Compound, Space group, Method, Result, measured
hexagonal close-packed Y, -, LAK, spin contribution to the Y magnetic moment 0.44 Bohr magnetons, -
YFe3, R-3m, r²SCAN, spin contribution to the Y magnetic moment 0.53 Bohr magnetons; spin contribution to the Fe magnetic moment 2.69 Bohr magnetons, "ordered moment 1.77 μB (polycrystal, for Fe, 2 K, mean over Fe sites)"